Calculated properties

We ran MS2 on spinel copper thiochromite (initial structure: Fd-3m) (remark: doubtful: it includes the strain energy of another functional's geometry) and found that its formation energy is -0.77 eV per atom.
When delafossite copper indium oxide (-1% isotropic strain within the (10-10) plane) is calculated with GGA-PBEsol, the E_strained − E_unstrained is 2.606 meV per atom and the half-trace of the in-plane stress tensor (compression negative) is -2.776 GPa.
When sphalerite zinc selenide is calculated with r²SCAN, the cell volume per atom is 22.8 Å³ per atom. As measured, it has a volume of 22.76 Å³/atom (diffraction).
We ran GGA-PBEsol on TiTa2Nb3N6 (space group P3m1) (+1.6% biaxial strain in the (0001) plane) and found that its cell volume per atom is 10.8 Å³ per atom.
When SnReS2Se2 (space group No. 156) is calculated with GGA-PBE, the density of electronic states g(E) within roughly 0.2 eV on either side of the Fermi level is 0.482 states/eV per atom.
When WNbS3Te (space group No. 187) (uniaxial ε_[11-20] = -2.4%, ε⊥ = 0) is calculated with PBE+D3(BJ), the mean nearest-neighbour distance is 2.517 Å, the minimum first-shell distance around Nb is 2.441 Å and the distance from niobium to the furthest atom in its first coordination sphere is 2.808 Å.
We ran r²SCAN on Sn5Si3 (space group No. 156) and found that its density of electronic states g(E) within roughly 0.2 eV on either side of the Fermi level is 0.137 states/eV per atom.
We ran r²SCAN on TiPS3 (space group R-3) and found that its net magnetization is 0.20 μB/atom.
We ran GGA-PBE on MgCrAs (space group No. 62) and found that its net magnetization is 0.00 μB/atom.
When Ga3AlP4 (space group P3m1) (+1% uniaxial strain along [0001]) is calculated with GGA-PBEsol, the strain averaged over the two transverse directions is -0.174 %.
When Cu2CdSiSe4 (space group No. 82) (+2.4% isotropic strain within the (001) plane) is calculated with RPBE, the theoretical Eg is 0.76 eV.
We ran HSE06 on a 2D slab of WMoS4 (uniaxial strain of +3% in the sheet plane, transverse to the shortest primitive vector, no Poisson relaxation) and found that its conduction band minimum below the vacuum level is 4.11 eV.
We ran LDA on high quartz (silica) (remark: doubtful: it includes the strain energy of another functional's geometry) and found that its total-energy difference E − E_P212121 is 1.32 meV per atom.
We ran GGA-PBE on Cs3FeF6 (space group No. 225) and found that its formation energy is -2.58 eV per atom.
We ran PET-OMAD-S (machine-learned potential) on TaW3Ag (space group Cm) (-1% uniaxial strain along [001]) and found that its cell volume per atom is 16.1 Å³ per atom.
When a sheet of Hf3TaS6Se2 (+6% biaxial strain in its plane) is calculated with GGA-PBEsol, the density of electronic states g(E) within roughly 0.2 eV on either side of the Fermi level is 0.427 states/eV per atom, the E_strained − E_unstrained is 69.67 meV per atom and the mean in-plane 2D stress (positive = tensile) is 4.587 N/m.
We ran GGA-PBE on Mg3PbF8 (space group No. 221) (remark: without LO-TO splitting) and found that its top zone-centre optical mode is 462 cm^-1.
When Sr2TiNbO6 (space group No. 123) is calculated with r²SCAN, the density of electronic states g(E) within roughly 0.2 eV on either side of the Fermi level is 0.200 states/eV per atom.
We ran HSE06@PBE on BC2N (space group Pmm2) (+1.5% uniaxial strain along [010]) and found that its theoretical direct gap Eg,dir is 2.911 eV.
We ran GGA-PBE on InGaScSb3 (space group No. 107) and found that its density ρ is 5.998 g/cm^3, its mean nearest-neighbour distance is 2.894 Å, its unit cell dimension a is 4.043 Å, its c is 20.15 Å and its ⟨dNN⟩ (Sb site, 5-fold coordination) is 2.948 Å.
When MnZnTe2 (space group No. 160) is calculated with LDA (remark: not the ground state), the highest spin magnetic moment among all atomic sites is 4.681 μ_B.
When Sn2TiGeS4Se4 (space group C2) is calculated with PET-OMAD-S (machine-learned potential), the cell volume per atom is 26.9 Å³ per atom.
We ran LDA on CoNi3Si8 (space group R-3m) (+2.25% shear strain between [1-100] and [11-20]) and found that its density of electronic states g(E) within roughly 0.4 eV on either side of the Fermi level is 0.206 states/eV per atom, its E_strained − E_unstrained is 1.686 meV per atom and its shear stress is 1.955 GPa.
When KBiO2 (space group No. 166) is calculated with r²SCAN+D3(BJ), the theoretical direct gap Eg,dir is 2.081 eV.